CaLaPTe [R3m], at the lattice parameters of CaLaAsTe by DFT (LDA) -> calculated smallest direct gap 1.283 eV
Ti₂Pt₂S₇Te [Cm] by DFT (r2SCAN) -> mean distance from Ti to its 6 nearest neighbours 2.472 Å
Ca₂Pd₂Sn [Immm] by DFT (r2SCAN) -> volume 22.9 Å³/atom
HfIrPdIn [F4̄3m] by hybrid DFT (HSE06) (remark: without LO-TO splitting) -> highest zone-center phonon 160 cm-1
Pd₅AgS [P4/mmm], at the lattice parameters of Pd₅AgSe by optB88-vdW (remark: doubtful) -> density of states within about 0.2 eV of the Fermi level 0.629 states/eV per atom
AlAs [P4₂/mnm] by DFT-PBEsol (remark: without LO-TO splitting) -> highest zone-center phonon 373 cm-1 [experiment: AlAs (zinc blende, F-43m): highest zone-centre phonon 363 cm⁻¹ (Raman)]
La2RuPd [Amm2] by OFR2 -> calculated band gap 0.00 eV
In₂Si₂S₃O₃ [P1] by optB88-vdW -> volume 17.6 Å³/atom
Sc2GaN3 [Pmmn] by DFT-PBEsol -> shear modulus (Hill average) 114.3 GPa, Young's modulus (Hill average) 291.3 GPa, Poisson's ratio (Hill average) 0.275, longitudinal speed of sound in a polycrystal 8.365 km/s, transverse speed of sound in a polycrystal 4.664 km/s
ZnIn₂TiO₆ [R3] by r2SCANh -> calculated smallest direct gap 4.011 eV
Si₅C [I4̄m2] by rSCAN -> density of states within about 0.2 eV of the Fermi level 0.031 states/eV per atom
Nb₄CP₂N [P3̄m1] by PET-OMat-S (machine-learned potential) (remark: without LO-TO splitting) -> highest zone-center phonon 590 cm-1
full-Heusler Co₂FeAl, -1.2% uniaxial strain parallel to [001] by PBEsol+SOC -> magnetic moment 1.23 μB/atom [experiment: unstrained Co2FeAl (Fm-3m): saturation moment per atom 1.38 μB (at 4.2 or 5 K)]
ordered Si₀.₅Sn₀.₅ [Pmma], under 8 GPa pressure by DFT-PBEsol -> volume 24.0 Å³/atom
Ga2S5 [I4/m] by DFT-PBEsol -> electron effective mass 0.26 m_e
epsilon-Fe₃N by DFT (LDA) -> density of states within about 0.2 eV of the Fermi level 0.858 states/eV per atom, spin polarisation near the Fermi level -41.05 %, largest spin moment on one atom 1.879 μB [experiment: ordered moment 2 μB (powder, for Fe, SQUID magnetometry)]
ordered GaP₀.₆Sb₀.₄ [R3m], (112̄0)-plane biaxial strain: +3%, cell clamped out of plane by DFT-PBEsol -> lowest optical phonon at the zone centre (negative if imaginary) 39.12 cm⁻¹
K₂PtS₂ [Cmc2₁], under 2 GPa pressure by DFT-PBEsol -> static dielectric constant 8.4
Ba₂PdCuSb₂ [P6̄m2] by hybrid DFT (HSE06) -> formation energy -0.98 eV/atom
LaAuAgGe₂ [I4̄m2] by DFT (r2SCAN) -> lattice constant a 4.398 Å, lattice constant c 10.79 Å, density 9.378 g/cm³, mean distance to the nearest neighbour 2.709 Å
LiYTe₂ [R3̄m] by LMBJ -> hole mass (harmonic mean over directions) 0.426 m_e
ordered Cd₀.₇₅Zn₀.₂₅Se [I4̄2m] by WC (remark: doubtful: it includes the strain energy of another functional's geometry) -> formation energy -0.58 eV/atom
Nb5Ta2 [R-3m] by hybrid DFT (HSE06) -> density of states within about 0.2 eV of the Fermi level 1.176 states/eV per atom
PtSe₂I₆ [P1̄], at the lattice parameters of PtSe₂Br₆ by rVV10 -> mean distance to the nearest neighbour 2.561 Å, mean distance from the I site to its first shell of neighbours 2.612 Å
ordered Mg₀.₆Hg₀.₄Te [R3m], under 4 GPa pressure by DFT (LDA) -> volume 30.4 Å³/atom
Mg₄PdIn [I422] by revTPSS (remark: doubtful: it includes the strain energy of another functional's geometry) -> formation energy -0.25 eV/atom
NiPt₂ [I4/mmm] by DFT-PBEsol -> density of states within about 0.2 eV of the Fermi level 1.506 states/eV per atom, mean Fermi velocity 3.477 10⁵ m/s, spin polarisation near the Fermi level -36.61 %, largest spin moment on one atom 0.796 μB
VMo2TaS8 [Pmm2] by rVV10 -> lowest optical phonon at the zone centre (negative if imaginary) 23.71 cm⁻¹
NaTaN₂ [I4̄2d] by DFT-PBEsol -> shear modulus (Hill average) 35.48 GPa, Young's modulus (Hill average) 90.84 GPa, elastic constant C11 119.2 GPa, elastic constant C12 33.85 GPa, elastic constant C13 55.17 GPa
CuAgAl₂C₂O₂Cl₈ [P1], +0.75% uniaxial strain parallel to [010] by DD-RSH-CAM -> calculated band gap 8.38 eV
K3ScV2O8 [P-3m1] by r2SCAN+SOC -> volume 15.2 Å³/atom [experiment: volume 15.36 Å³/atom (293 K, diffraction)]
ZrNbSiC [P6̄m2] by DFT-PBEsol (remark: without LO-TO splitting) -> highest zone-center phonon 600 cm-1